DFT results

At the r2SCAN meta-GGA level, a Fe8Si(31-1) slab (C2/m) shows a surface formation energy of 2.4 J m-2. According to the Bethe-Salpeter equation for an X-ray absorption spectrum (on r2SCAN's bands), Ag3(SO4)F (P-43m) has a BSE-calculated cross-section σ at the first peak of the oxygen K-edge NEXAFS spectrum of 3.17 Mb. According to r2SCAN meta-GGA, the (31-1) surface of BeSnAsP (Cc) has a surface formation energy of 0.9 J m-2. According to isotropic Eliashberg theory in r2SCAN, Ti4CN3 (Pm-3m) has a T_c (iso. Eliashberg, r2SCAN, incl. any SOC correction) of 5.4 K. According to r2SCANh, Ba4Ta2O9 (P63/m) has a V/N of 18 Å3/atom. In the lab, it shows a volume of 17.83 Å³/atom (diffraction). At the r2SCAN meta-GGA level, ilmenite-type MgMnO3 shows a shear modulus of elasticity of 102 GPa and a Young's modulus (Y) of 258 GPa. According to r2SCAN+rVV10, a Sr7Bi23O40(100) slab (C2/m) has a surface formation energy of 0.2 J m-2. At the HSE06 hybrid DFT level, Ag2CdGeTe3S (Cm) shows a ΔE_f of -0.3 eV atom⁻¹.